Calculated properties

r2SCAN meta-GGA predicts that Ag1 Cl5 Cs2 Cu1 (P4/mmm, #123) has a site magnetic moment (max.) of 0.49 Bohr magnetons, a J_s of 0.00 T, a Fermi-level spin polarization magnitude of 0.0 % and an energy gain of the FM state over the most stable alternative spin configuration of -11.9 meV per magnetic atom.
r2SCAN meta-GGA predicts that HfTa2W2C5 (P63/mmc) has a net magnetic moment μ of 0.00 μB per atom.
GGA-PBE predicts that Pt1 V2 (Pnma, #62) (non-spin-polarized) has an average volume per atom of 14.4 Å3/atom.
r²SCAN+D4 predicts that CH3O2N3S (P-1, #2) has a net magnetic moment μ of 0.00 μB per atom.
r2SCAN meta-GGA gives Eu2 Fe1 P2 (Ibam, #72) (remark: the magnetic order is undecided) a net magnetic moment μ of 0.00 μB per atom.
HSE06 hybrid DFT predicts that Ba1 O5 Pb1 W1 (C2/m, #12) has a calculated bandgap of 3.80 eV.
r2SCAN meta-GGA predicts that Ba1 Ge1 Zn1 (P4/nmm, #129) has a density of 5.76 g/cm^3, a cohesive energy (E_coh) of 3.01 eV atom⁻¹ and a D(E_F) of 0.12 per eV per atom.
r2SCAN meta-GGA gives Cs4VSiP4 (P42/m) a heat of formation of -0.60 eV atom⁻¹.
r²SCAN+U predicts that layered Li2MnO3 (C2/m) (remark: the magnetic order is undecided) has a net magnetic moment μ of 0.00 μB per atom.
G₀W₀@r²SCAN predicts that Cd1 O6 Sb2 (P-31m, #162) has a calculated smallest vertical QP gap minus fundamental QP gap (G₀W₀ without e–h interaction) of 0.30 eV.
rev-vdW-DF2 predicts that As1 Mg1 Na1 (P4/nmm, #129) has a heat of formation of -0.67 eV atom⁻¹.
GGA-PBE gives K1 Li1 Te1 (P63/mmc, #194) an average volume per atom of 31.9 Å3/atom. Experiment gives K1 Li1 Te1 (P4/nmm) a volume of 30.12 Å³/atom (diffraction).
r²SCAN+rVV10 predicts that Cr1 I1 Mn1 Te1 (P-3m1, #164) has a net magnetic moment μ of 0.00 μB per atom.
r2SCAN meta-GGA predicts that Cl3 Eu1 Li1 (Pnma, #62) has an average volume per atom of 22.3 Å3/atom.
r2SCAN meta-GGA predicts that CsCl-type LiAu (Pm-3m) has an average volume per atom of 14.8 Å3/atom.
r2SCAN meta-GGA predicts that Fe1 Mn1 O3 (C2/m, #12) has an average volume per atom of 11.1 Å3/atom.